MS0 predicts that BaAuCd<sub>3</sub> [I4mm] has a V/N of 27 Å³/atom.
r2SCAN+D3(BJ) gives C<sub>2</sub>ClNO [P-1] (P = 6 GPa) a first-shell Cl bond distance (max.) of 1.712 Å and a relative volume variation of -24.88 %.
TASK predicts that LaNiBi<sub>2</sub> [P4/nmm] (at the lattice parameters of LaPdBi<sub>2</sub>) has a N(E) within ~0.2 eV of E<sub>F</sub> of 0.645 states/eV per atom.
r2SCAN+SOC predicts that Hf6C [P-31m] has a V/N of 20 Å³/atom.
Stillinger-Weber (force field) predicts that HgZn3Se2Te2 [P3m1] (+1.5% uniaxial strain along [11-20]) has a V/N of 27 Å³/atom.
N12 gives CuHg2InSe4 [I-42m] a wavenumber of the lowest-lying optical phonon at the Brillouin zone centre (negative if imaginary) of 32.69 cm-1.
optB88-vdW gives WAlS<sub>4</sub> [Cmmm] (+3.6% shear, axes [100] and [001]) (remark: without LO-TO splitting) a highest phonon wavenumber at q = 0 (without LO–TO splitting) of 439 cm-1.
GGA-PBEsol predicts that BaSr<sub>2</sub>CdTe<sub>4</sub> [P2/m] has a B<sub>0</sub> of 35 GPa.
r2SCAN meta-GGA gives RbCsMgBr<sub>3</sub>Cl [Imm2] an average ε<sub>∞</sub> of 2.736 and a long-wavelength index of refraction (isotropic average) of 1.654.
HSE06+D3(BJ) gives Al4TeSeS2 [#160] (remark: without LO-TO splitting) a highest phonon wavenumber at q = 0 (without LO–TO splitting) of 486 cm-1.
PET-OMat-S (machine-learned potential) gives CrSbF<sub>6</sub> [R-3] (+1.5% shear, axes [1-100] and [0001]) (remark: without LO-TO splitting) a highest phonon wavenumber at q = 0 (without LO–TO splitting) of 541 cm-1.
revPBE0 gives LiLa2AuO2Se2 [P-4m2] (+1.6% biaxial strain in the (001) plane) a calculated VBM–CBM gap of 2.9 eV.
r2SCAN meta-GGA predicts that PtNi<sub>3</sub>O<sub>6</sub> [R3] (+3% isotropic strain within the (0001) plane) has a wavenumber of the lowest-lying optical phonon at the Brillouin zone centre (negative if imaginary) of 174.5 cm-1.
HSE06 hybrid DFT gives TaSi [Pnma] (+1% strain along the [001] axis, no transverse cell relaxation) a N(E) within ~0.2 eV of E<sub>F</sub> of 0.404 states/eV per atom, an elastic strain energy of 2.077 meV atom⁻¹ and a stress along the uniaxial loading direction (positive for tension) of 4.325 GPa.
PET-MAD-S 1.6 (machine-learned potential) predicts that HfTiCN [Pmma] has a B<sub>0</sub> of 242 GPa.
r2SCAN meta-GGA gives ZrRuPdGa [F-43m] a V/N of 16 Å³/atom.
r2SCAN+D3(BJ)-ATM predicts that MoSi2-type Au<sub>2</sub>Al has a N(E) within ~0.2 eV of E<sub>F</sub> of 0.223 states/eV per atom and an average v<sub>F</sub> of 12.27 10⁵ m/s.
EV93 predicts that Ca<sub>4</sub>Bi<sub>2</sub>O [I4/mmm] (remark: doubtful) has an average ε<sub>∞</sub> of 11.36 and a long-wavelength index of refraction (isotropic average) of 3.370.
GGA-PBEsol predicts that Sc<sub>4</sub>In<sub>3</sub>N<sub>7</sub> [R3m] has an elastic Debye temperature θ<sub>D</sub> of 642.9 K.
GGA-PBEsol predicts that InGaAl2P4 [#111] has a formation energy from the elements of -0.4 eV/atom.
AM05 predicts that BaSr2O3 [Immm] has a formation energy from the elements of -2.8 eV/atom.
AM05 gives V2Ru3Cu [P4/mmm] a formation energy from the elements of -0.1 eV/atom.
GGA-PBEsol predicts that Mg<sub>2</sub>Cd<sub>3</sub>Se<sub>3</sub>Te<sub>2</sub> [R3m] has a V/N of 30 Å³/atom.
HSE06 hybrid DFT predicts that gamma-germanium nitride has a calculated VBM–CBM gap of 3.5 eV.
PET-MAD-S 1.6 (machine-learned potential) predicts that TaNi [P4/nmm] (+0.75% isotropic strain within the (001) plane) has a wavenumber of the lowest-lying optical phonon at the Brillouin zone centre (negative if imaginary) of 131.9 cm-1.
PET-OMat-S+D3(BJ) (machine-learned potential) predicts that In<sub>4</sub>Bi<sub>3</sub>SbS<sub>4</sub> [P1] has a V/N of 29 Å³/atom.
GGA-PBEsol predicts that Cd<sub>3</sub>HgZn<sub>3</sub>S<sub>7</sub> [R3m] has an elastic Debye temperature θ<sub>D</sub> of 246.5 K.
GGA-PBEsol predicts that magnesium tungstate (MgWO<sub>4</sub>) [P2<sub>1</sub>/c] (remark: doubtful) has a harmonic mean of the directional hole effective masses of 3.508 m0.
MACE-MPA-0 (machine-learned potential) predicts that AuGa [P6<sub>3</sub>/mmc] (remark: without LO-TO splitting) has a highest phonon wavenumber at q = 0 (without LO–TO splitting) of 140 cm-1.
GGA-PBEsol gives Mg2Sn3S3Se2 [R-3m] a Hill shear modulus of 31.08 GPa, a Young's modulus (Voigt–Reuss–Hill average) of 80.14 GPa, an elastic stiffness constant C<sub>11</sub> of 99.85 GPa, an elastic stiffness constant C<sub>12</sub> of 40.37 GPa, an elastic stiffness constant C<sub>13</sub> of 48.61 GPa and an elastic stiffness constant C<sub>33</sub> of 95.18 GPa.
PBEsol+DMFT predicts that Y<sub>2</sub>NiZn [P4/mmm] (at the lattice parameters of Y<sub>2</sub>AuZn) has a calculated VBM–CBM gap of 0.0 eV.
As measured, unstrained TiO2 (anatase, I41/amd) has a highest zone-centre phonon of 639 cm⁻¹ (powder, Raman). GFN1-xTB (tight binding) gives anatase titanium dioxide (+1.6% strain along the [001] axis, no transverse cell relaxation) (remark: without LO-TO splitting) a highest phonon wavenumber at q = 0 (without LO–TO splitting) of 528 cm-1.